DFT results

r2SCAN+D3 predicts that nickel (Ni) has a volume per atom of 10.4 Å³/atom. Experiment gives it a volume of 10.94 Å³/atom (diffraction).
optB88-vdW gives TlAgTe2 (#119) a volume per atom of 30.1 Å³/atom. Experiment gives it a volume of 29.23 Å³/atom (diffraction).
revPBE gives potassium lead chloride (KPb2Cl5) (#14) a volume per atom of 36.3 Å³/atom. As measured, KPb2Cl5 (P21/c) has a volume of 27.44 Å³/atom (diffraction).
optB86b-vdW predicts that monazite-type lead chromate has a volume per atom of 14.7 Å³/atom. As measured, it has a volume of 14.62 Å³/atom (diffraction).
AM05 predicts that zinc-blende aluminum nitride has a volume per atom of 10.5 Å³/atom. As measured, AlN (P63mc) has a volume of 10.43 Å³/atom (diffraction).
PET-OMATPES (a learned potential that was trained on r2SCAN), at its own relaxed structure and not DFT's gives NaCl-type lanthanum monosulfide a volume per atom of 25.4 Å³/atom. Measurements on it find a volume of 24.24 Å³/atom (diffraction).
MS2 gives gallium arsenide (GaAs) a volume per atom of 22.6 Å³/atom. Measurements on GaAs (F-43m) find a volume of 22.59 Å³/atom (diffraction).
revTPSS gives Fe4O5 (#63) a volume per atom of 9.7 Å³/atom. Experimentally, it has a volume of 9.94 Å³/atom (diffraction).